{"compound": "La2S3 (dilanthanum trisulfide)", "space_group": "Pnma", "observed": "Debye temperature 317 K (α)", "method": "revPBE", "longitudinal sound velocity [km s⁻¹]": 4.62, "transverse speed of sound [km s⁻¹]": 2.46, "Debye temperature [K]": 276}
{"compound": "Laves phase Bi2Rb", "observed": "Debye temperature 127 K (single crystal, calorimetric, low-temperature specific heat)", "method": "r2SCAN meta-GGA", "longitudinal sound velocity [km s⁻¹]": 2.44, "transverse speed of sound [km s⁻¹]": 1.15, "Debye temperature [K]": 115}
{"compound": "dysprosium copper germanide DyCuGe", "space_group": "P63mc", "method": "vdW-DF2", "longitudinal sound velocity [km s⁻¹]": 4.01, "transverse speed of sound [km s⁻¹]": 2.27, "Debye temperature [K]": 272}
{"compound": "stage-1 rubidium graphite", "observed": "Debye temperature 361.9 K (calorimetric, low-temperature calorimetry)", "method": "revPBE", "longitudinal sound velocity [km s⁻¹]": 8.46, "transverse speed of sound [km s⁻¹]": 5.16, "Debye temperature [K]": 281}
{"compound": "Y3Ga5O12", "space_group": "Ia-3d", "observed": "Debye temperature 585 K (garnet, from elastic constants)", "method": "vdW-DF3-opt2", "longitudinal sound velocity [km s⁻¹]": 6.94, "transverse speed of sound [km s⁻¹]": 3.82, "Debye temperature [K]": 558}
{"compound": "rhombohedral Bi2Te3", "space_group": "R-3m", "observed": "longitudinal speed of sound 2.8 km/s (polycrystal, 300 K, resonant ultrasound), transverse speed of sound 1.55 km/s (polycrystal, 300 K, resonant ultrasound), Debye temperature 155 K (rhombohedral)", "method": "rev-vdW-DF2", "longitudinal sound velocity [km s⁻¹]": 2.65, "transverse speed of sound [km s⁻¹]": 1.55, "Debye temperature [K]": 150}
{"compound": "lutetium cobalt boride LuCo3B2", "space_group": "P6/mmm", "observed": "Debye temperature 476 K (calorimetric, specific heat)", "method": "MS2", "longitudinal sound velocity [km s⁻¹]": 6.44, "transverse speed of sound [km s⁻¹]": 3.85, "Debye temperature [K]": 580}
{"compound": "Er3Al5O12 garnet", "observed": "Debye temperature 630 K", "method": "r²SCAN+D4", "longitudinal sound velocity [km s⁻¹]": 7.38, "transverse speed of sound [km s⁻¹]": 4.26, "Debye temperature [K]": 642}
{"compound": "Eu", "space_group": "Im-3m", "observed": "Eu (bcc, Im-3m): Debye temperature 127 K (0 K)", "method": "AM05", "longitudinal sound velocity [km s⁻¹]": 2.11, "transverse speed of sound [km s⁻¹]": 1.24, "Debye temperature [K]": 113}
{"compound": "double perovskite barium nickel tungstate", "method": "revTPSS", "longitudinal sound velocity [km s⁻¹]": 5.61, "transverse speed of sound [km s⁻¹]": 3.11, "Debye temperature [K]": 437}
{"compound": "marcasite-type ruthenium diantimonide", "observed": "Debye temperature 359 K (single crystal, calorimetric, specific heat)", "method": "BEEF-vdW", "longitudinal sound velocity [km s⁻¹]": 4.88, "transverse speed of sound [km s⁻¹]": 2.93, "Debye temperature [K]": 339}
{"compound": "alpha-calcium metal", "observed": "longitudinal speed of sound 4180 m/s, or 4.18 km/s (α (Cu type, fcc)), transverse speed of sound 2.49 km/s, Debye temperature 230 K (fcc)", "method": "MS2", "longitudinal sound velocity [km s⁻¹]": 4.52, "transverse speed of sound [km s⁻¹]": 2.55, "Debye temperature [K]": 231}